DFT results

## Ge4SSe3 (P2_1/m, monoclinic), neutral Se vacancy (site 1 of 3), cell size N_atoms = 32
HSE06 hybrid DFT results
calculated widest gap near the Fermi level: 0.943 eV
calculated gap between filled and empty levels: 0.943 eV
measured: GeS0.25Se0.75 (alloy, Pnma): band gap = 1.27 eV (nanostructure, diffuse reflectance)